Simulation summary

MgCd3O4 (Pmmm) was studied in r²SCAN, where its ΔHf equals -1.64 eV/atom.
Ga₂Cs₂BrCl₅ (No. 1) was studied in GGA-PBEsol, where its V/N equals 34.5 Å3/atom.
CuLu₃O₆ (No. 2) (uniaxially strained by +3% along [100]) was studied in r²SCAN+D4, where its V/N equals 12.2 Å3/atom.
GaInSe₃ (No. 9) was studied in r²SCAN, where its static k value equals 11.0.
MgLi₂H₄ (No. 139) was studied in SCAN0, where its calculated energy gap equals 4.36 eV.
RuMo₃CN₃ (No. 6) was studied in AM05, where its average DOS within approximately ±0.2 eV of the Fermi level equals 0.386 states/eV per atom.
Within DFT-LDA, SO₂ (No. 41) is found to have a V/N of 14.7 Å3/atom. Experiment gives it a volume of 18.45 Å³/atom (143 K, diffraction).
Al₃InP₂Sb₂ (No. 160) (under biaxial strain of +0.5% in the (0001) plane) was studied in r²SCAN, where its calculated energy gap equals 0.88 eV.
Within vdW-DF2, NiIr (No. 221) (at the lattice parameters of IrAl) is found to have an average DOS within approximately ±0.2 eV of the Fermi level of 1.657 states/eV per atom, a Fermi velocity averaged over the Fermi surface of 3.288 10⁵ m/s and a maximum local spin moment of 0.000 Bohr magnetons.
BaMgAu2Zn (I-4m2) was studied in DFT-LDA, where its average DOS within approximately ±0.2 eV of the Fermi level equals 0.412 states/eV per atom.
Zn₂MgO₃ (No. 139) (at p = 4.5 GPa) was studied in r²SCAN, where its lattice parameter along the a axis equals 2.985 Å, its unit-cell parameter c equals 12.65 Å, its mass per unit volume equals 5.984 g/cm^3, its mean nearest-neighbour distance equals 2.099 Å, its smallest first-neighbour distance of oxygen equals 2.088 Å and its first-shell O bond distance (max.) equals 2.124 Å.
Within r²SCAN, Cu₃Pt₂Ba (No. 191) is found to have a ρ × λ parallel to the c axis of 13.70 10⁻¹⁶ Ω m².
Within HSE, In₂AlP₂Bi (No. 164) is found to have a calculated energy gap of 0.00 eV.
Within WC, VHfCo₂ (No. 123) is found to have a net spin moment of 0.76 Bohr magnetons per atom.
Within PET-OMat-S (machine-learned potential), Ni₂Pt₃ (No. 12) (at the lattice parameters of Rh₃Ni₂) (remark: without LO-TO splitting) is found to have a top zone-centre optical mode of 252 cm^-1.
CdZn₃SSe₂Te (No. 1) was studied in HSE, where its calculated energy gap equals 2.00 eV.
Sn₅SSe₂Te₂ (No. 160) was studied in HSE, where its V/N equals 29.0 Å3/atom.
Within PET-OMat-S (machine-learned potential), Zn₃Mg₂Se₃TeS (No. 8) is found to have a ΔHf of -0.86 eV/atom.
GaCuC₄N₄ (No. 215) (under uniaxial strain of +1.5% in the [111] direction, other dimensions fixed) was studied in DFT-LDA, where its calculated minimum direct energy gap equals 3.395 eV.
Within MACE-MPA-0+D3(BJ) (machine-learned potential), Bi₂Cu₂O₂SSe (No. 99) (uniaxially strained by -1.2% along [001]) (remark: without LO-TO splitting) is found to have a top zone-centre optical mode of 413 cm^-1.
La2Zn3Hg3Si2 (C2) was studied in SOGGA, where its ΔHf equals -0.46 eV/atom.
AgSr₂LiO₄ (No. 123) was studied in TASK (remark: doubtful), where its harmonic mean of the directional hole effective masses equals 1.682 m₀.
Within rVV10, InGeS₃ (No. 12) (under biaxial strain of -3% in the (001) plane) (remark: doubtful: this method may have relaxed the cell to another structure than the given one) is found to have a calculated minimum direct energy gap of 0.693 eV.
Hf3ZrO8 (P2/m) was studied in vdW-DF3-opt1, where its electron band mass equals 0.93 m₀.